Calculated properties

Within SevenNet-0 (machine-learned potential), orthorhombic Mn2FeSn3 (Cmmm) is found to have a Voigt–Reuss–Hill shear modulus of 38.99 GPa, a Young's modulus (Voigt–Reuss–Hill average) of 102.1 GPa, a Poisson's ratio from the Hill-averaged bulk and shear moduli of 0.310, a longitudinal sound velocity v_l (polycrystalline) of 4.286 km/s, a polycrystalline shear wave velocity of 2.250 km/s and an elastic Debye temperature θ_D of 282.0 K.
MgSe (R3m) was studied in r²SCAN+rVV10, where its mean atomic volume equals 26.0 Å³/atom.
Within PET-OMAD-S (machine-learned potential), Al2AsSb (P-4m2) is found to have a bulk modulus K of 58 GPa.
orthorhombic Ca2Mg2SiGe (Pmc21) was studied in r²SCAN, where its Voigt–Reuss–Hill shear modulus equals 43.38 GPa, its Young's modulus (Voigt–Reuss–Hill average) equals 102.0 GPa, its Poisson's ratio from the Hill-averaged bulk and shear moduli equals 0.175, its longitudinal sound velocity v_l (polycrystalline) equals 6.311 km/s and its polycrystalline shear wave velocity equals 3.959 km/s.
Within optB88-vdW, 2H-WS2 (P63/mmc) is found to have a theoretical minimum direct band gap of 1.789 eV. In the lab, WS2 (P63/mmc) shows a smallest direct gap of 1.97 eV (roughly, as the A exciton's energy, at an unstated temperature, by spectroscopic ellipsometry, on exfoliated multilayer flakes).
Within GGA-PBEsol, CdIrZn2 (I-4m2) is found to have an elastic stiffness constant C13 of 114.9 GPa, an elastic stiffness constant C33 of 222.8 GPa, an elastic stiffness constant C44 of 56.98 GPa, a direction-averaged Drude plasma frequency of 5.143 eV, a basal-plane Drude plasma energy ħω_p of 5.204 eV and a Drude ħω_p (c-axis component) of 5.017 eV.
hexagonal PtGa (P63/mmc) (keeping the PtSn lattice) was studied in r²SCAN, where its density of states N(E) averaged over approximately E_F ± 0.2 eV equals 0.320 states/eV per atom, its average v_F equals 8.236 10⁵ m/s, its direction-averaged Drude plasma frequency equals 6.054 eV, its basal-plane Drude plasma energy ħω_p equals 6.580 eV, its Drude ħω_p (c-axis component) equals 4.834 eV and its ρ × λ (directional average) equals 13.40 10⁻¹⁶ Ω m².
orthorhombic MgZn2Se3 (Imm2) was studied in GGA-PBEsol, where its polycrystalline shear wave velocity equals 2.208 km/s and its elastic Debye temperature θ_D equals 257.0 K.
rhombohedral Ga3AlN3As (R3m) (keeping the Ga3AlN3P lattice) was studied in HISS, where its theoretical minimum direct band gap equals 0.784 eV.
Within GGA-PBEsol, orthorhombic In4AsSb3 (Pmm2) (+2% biaxial strain parallel to (001), zero out-of-plane strain) (remark: without LO-TO splitting) is found to have a highest Γ-point phonon frequency of 190 cm⁻¹.
Within rVV10, rhombohedral BaSe2O6 (R3) is found to have a mean atomic volume of 24.0 Å³/atom.
cubic Au2Sb (Fm-3m) was studied in SevenNet-l3i5 (machine-learned potential), where its mean atomic volume equals 24.3 Å³/atom.